{"formula": "YVO4", "sg": "I41/amd", "case": "Ge substituting for V, 1 in 6", "xc": "HSE06 hybrid DFT", "calculated largest spacing between adjacent energy levels near the Fermi level [eV]": 3.804, "calculated electronic gap between occupied and empty levels [eV]": 0.733, "net spin magnetic moment per cell [μB]": 1, "highest spin moment of any atom [μB]": 0.204, "measured": "undoped YVO4 (zircon, I41/amd): band gap 3.8 eV (single crystal, optical absorption and reflectance)"}
{"formula": "CsAgPSe3", "sg": "No. 14", "case": "neutral selenium vacancy (site 3 of 3), 24-atom supercell", "xc": "r2SCAN meta-GGA", "calculated largest spacing between adjacent energy levels near the Fermi level [eV]": 2.064, "calculated electronic gap between occupied and empty levels [eV]": 2.064, "measured": "undoped CsAgPSe3 (P21/c): band gap 2.55 eV (powder, 295 K, diffuse reflectance)"}
{"formula": "Bi2Si3O9", "sg": "P63/m", "xc": "DD-RSH-CAM", "calculated largest spacing between adjacent energy levels near the Fermi level [eV]": 6.894, "calculated electronic gap between occupied and empty levels [eV]": 6.894}
{"formula": "Na2PSe3", "sg": "No. 64", "xc": "DFT (PBEsol)", "calculated largest spacing between adjacent energy levels near the Fermi level [eV]": 1.748, "calculated electronic gap between occupied and empty levels [eV]": 1.748}
{"formula": "Sr2OTe", "sg": "No. 129", "case": "neutral interstitial oxygen, 32-atom supercell", "xc": "r2SCAN+rVV10", "calculated largest spacing between adjacent energy levels near the Fermi level [eV]": 1.850, "calculated electronic gap between occupied and empty levels [eV]": 1.850}
{"formula": "half-Heusler TiPtGe", "xc": "PBEsol+SOC", "calculated largest spacing between adjacent energy levels near the Fermi level [eV]": 0.745, "calculated electronic gap between occupied and empty levels [eV]": 0.745}
{"formula": "Rb2ZnAsH", "sg": "No. 11", "case": "aluminum substitutional on zinc, 1 of 6 replaced", "xc": "r2SCAN meta-GGA", "calculated largest spacing between adjacent energy levels near the Fermi level [eV]": 0.866, "calculated electronic gap between occupied and empty levels [eV]": 0.866}
{"formula": "Ca2Nb2O7", "sg": "Fd-3m", "xc": "TASK", "calculated largest spacing between adjacent energy levels near the Fermi level [eV]": 2.177, "calculated electronic gap between occupied and empty levels [eV]": 2.177, "measured": "Ca2Nb2O7 (phase not stated): band gap 4.3 eV (powder)"}
{"formula": "CsMnCl3", "sg": "Pm-3m", "case": "Fe substituting for Mn, 1 in 8", "xc": "r2SCAN+rVV10", "remark": "doubtful: the run may have ended in a false, metastable or unconverged electronic or spin state", "calculated largest spacing between adjacent energy levels near the Fermi level [eV]": 2.170, "calculated electronic gap between occupied and empty levels [eV]": 0.000}
{"formula": "BaCaMgTe3", "sg": "No. 63", "case": "neutral calcium-on-magnesium antisite defect, 36-atom supercell", "xc": "HSE06 hybrid DFT", "calculated largest spacing between adjacent energy levels near the Fermi level [eV]": 2.231, "calculated electronic gap between occupied and empty levels [eV]": 2.231}
{"formula": "Cd2Zn3S5", "sg": "No. 8", "xc": "r2SCAN meta-GGA", "calculated largest spacing between adjacent energy levels near the Fermi level [eV]": 2.013, "calculated electronic gap between occupied and empty levels [eV]": 2.013}
{"formula": "CdZn5S5Se", "sg": "No. 146", "xc": "HSE06 hybrid DFT", "calculated largest spacing between adjacent energy levels near the Fermi level [eV]": 2.992, "calculated electronic gap between occupied and empty levels [eV]": 2.992}
{"formula": "monoclinic CaGe2O5", "case": "cadmium substitutional on calcium, doped with 25% cadmium", "xc": "OFR2", "calculated largest spacing between adjacent energy levels near the Fermi level [eV]": 2.551, "calculated electronic gap between occupied and empty levels [eV]": 2.551}
{"formula": "CdZnSSe", "sg": "No. 6", "case": "neutral sulfur vacancy (site 4 of 4), 32-atom supercell", "xc": "DSH", "calculated largest spacing between adjacent energy levels near the Fermi level [eV]": 2.256, "calculated electronic gap between occupied and empty levels [eV]": 2.256, "measured": "Cd0.5Zn0.5S0.5Se0.5 (wurtzite, P63mc): band gap 2.43 eV (film, 300 K, optical transmission)"}
{"formula": "Sr2ScSbO6", "sg": "No. 12", "xc": "optB88-vdW", "calculated largest spacing between adjacent energy levels near the Fermi level [eV]": 3.762, "calculated electronic gap between occupied and empty levels [eV]": 3.762}
{"formula": "LuAlNb2O8", "sg": "No. 1", "case": "neutral interstitial oxygen, 36-atom supercell", "xc": "DD-PBE0", "calculated largest spacing between adjacent energy levels near the Fermi level [eV]": 5.376, "calculated electronic gap between occupied and empty levels [eV]": 5.376}
{"formula": "HfTe5", "case": "neutral Hf-on-Te antisite (site 5 of 5) in a sheet, 30-atom cell", "xc": "HISS", "remark": "doubtful: a label or description may not fit the structure that was computed", "calculated largest spacing between adjacent energy levels near the Fermi level [eV]": 1.282, "calculated electronic gap between occupied and empty levels [eV]": 1.282}
{"formula": "silicon(IV) oxide", "sg": "No. 182", "xc": "evGW0@r2SCAN", "calculated largest spacing between adjacent energy levels near the Fermi level [eV]": 9.057, "calculated electronic gap between occupied and empty levels [eV]": 9.057, "measured": "SiO2 (phase not stated): band gap 8.8 eV"}
{"formula": "SrH4O2Cl2", "sg": "No. 15", "xc": "RS-DDH", "calculated largest spacing between adjacent energy levels near the Fermi level [eV]": 8.343, "calculated electronic gap between occupied and empty levels [eV]": 8.343}
{"formula": "Mg3CdZn2Te6", "sg": "No. 8", "xc": "HSE06 hybrid DFT", "calculated largest spacing between adjacent energy levels near the Fermi level [eV]": 2.342, "calculated electronic gap between occupied and empty levels [eV]": 2.342}
{"formula": "In3Ga5N8", "sg": "Pm", "xc": "HISS", "calculated largest spacing between adjacent energy levels near the Fermi level [eV]": 2.619, "calculated electronic gap between occupied and empty levels [eV]": 2.619}
{"formula": "CdHgZn6Te8", "sg": "No. 8", "case": "neutral interstitial cadmium, 32-atom supercell", "xc": "SG4", "calculated largest spacing between adjacent energy levels near the Fermi level [eV]": 0.420, "calculated electronic gap between occupied and empty levels [eV]": 0.420}
{"formula": "InGa3Al2N6", "sg": "No. 25", "case": "oxygen substitutional on nitrogen (site 2 of 4), 1 of 12 replaced", "xc": "HSE06 hybrid DFT", "calculated largest spacing between adjacent energy levels near the Fermi level [eV]": 1.833, "calculated electronic gap between occupied and empty levels [eV]": 0.000}
{"formula": "beta-zinc(II) oxalate", "xc": "HSE06+D3(BJ)", "calculated largest spacing between adjacent energy levels near the Fermi level [eV]": 5.157, "calculated electronic gap between occupied and empty levels [eV]": 5.157}